Simulation summary

With r²SCAN, we obtain for monoclinic Al20Fe18Si (P2/m) a cell volume per atom of 13 Å3/atom. Calculations on tetragonal Ti5NdSb (I4mm) with r²SCAN yield a cell volume per atom of 21 Å3/atom. Calculations on triclinic Ti2CaTe5 (P-1) with r²SCAN yield a cell volume per atom of 30 Å3/atom. Calculations on tetragonal Ru2SrO4 (P4/mmm) with r²SCAN yield a cell volume per atom of 14 Å3/atom. Calculations on tetragonal CdAg2GeO4 (I-4) with r²SCAN yield a cell volume per atom of 15 Å3/atom. Calculations on monoclinic MoCuTe2S6 (P2_1/m) with r2SCAN+rVV10 yield a cell volume per atom of 21 Å3/atom. Calculations on tetragonal Be3Rh4Co3 (P4/mmm) with PBEsol yield a cell volume per atom of 11 Å3/atom. Calculations on monoclinic SnCo2O5 (P2_1/c) (NSP calculation) with r2SCAN+U+rVV10 yield a cell volume per atom of 10 Å3/atom. With r2SCAN+rVV10, we obtain for tetragonal In3ScS6 (I4_1/amd) (NSP calculation) a cell volume per atom of 23 Å3/atom. Calculations on monoclinic SnMg2GeP4 (Pc) with r²SCAN yield a cell volume per atom of 24 Å3/atom. With r2SCAN+rVV10, we obtain for Co3In2P4 (P21/m) a cell volume per atom of 16 Å3/atom. Calculations on orthorhombic GaFeCa2O5 (Ima2) with r²SCAN yield a cell volume per atom of 12 Å3/atom. Experiment gives GaFeCa2O5 (Pnma) a volume of 12.31 Å³/atom (diffraction). Calculations on monoclinic Au3YS3 (C2/c) with r2SCAN+rVV10 yield a cell volume per atom of 22 Å3/atom. Calculations on orthorhombic RuLu2O6 (Pbca) with r²SCAN yield a cell volume per atom of 12 Å3/atom. With r²SCAN, we obtain for tetragonal lithium iron arsenide (LiFeAs) (P4/nmm) a cell volume per atom of 16 Å3/atom. Experiment gives LiFeAs (P4/nmm) a volume of 14.94 Å³/atom (100 K, diffraction). Calculations on rhombohedral AgMo6C (R-3m) with r²SCAN yield a cell volume per atom of 15 Å3/atom. Calculations on monoclinic NiCu2TeO5 (C2/m) with r2SCAN+U yield a cell volume per atom of 13 Å3/atom. With r²SCAN, we obtain for AlSi6 (C2/c) a cell volume per atom of 20 Å3/atom. With r²SCAN, we obtain for monoclinic HfZnO3 (P2_1) a cell volume per atom of 12 Å3/atom. Calculations on hexagonal Ir2B (P6_3/mmc) with r²SCAN yield a cell volume per atom of 12 Å3/atom. With r2SCAN+U, we obtain for monoclinic Ti2Si2O7 (P2_1/c) a cell volume per atom of 11 Å3/atom. Calculations on orthorhombic TcMgB4 (Cmmm) with r²SCAN yield a cell volume per atom of 10 Å3/atom. Calculations on monoclinic WSnSr2O6 (P2_1) with r²SCAN yield a cell volume per atom of 15 Å3/atom. With r²SCAN, we obtain for monoclinic Be4SiN4 (P2/m) a cell volume per atom of 7 Å3/atom.